DFT results

Formula; Symmetry; Theory; Remark; Calculated E_g [eV]; experiment
rhombohedral Cu3Mg2O6Sb; R-3c, No. 167; HSE06; -; 2.53; -
hexagonal InN2Sc3; P6_3/mmc, No. 194; HSE06; -; 0.00; -
monoclinic GeS3Sn; P2_1/c, No. 14; r2SCAN+rVV10; -; 1.64; band gap = 2.23 eV
Pr2SeS2; P-3m1; HSE06; 4f levels left out; 2.74; -
Rb2PtC2; P-3m1; HSE06; -; 1.79; -
thortveitite (Sc2Si2O7); C2/m; HSE06; -; 6.42; -
rhombohedral AgF6Re; R-3, No. 148; r2SCAN; -; 0.21; -
BaMnO4; Pnma; HSE06; -; 1.79; -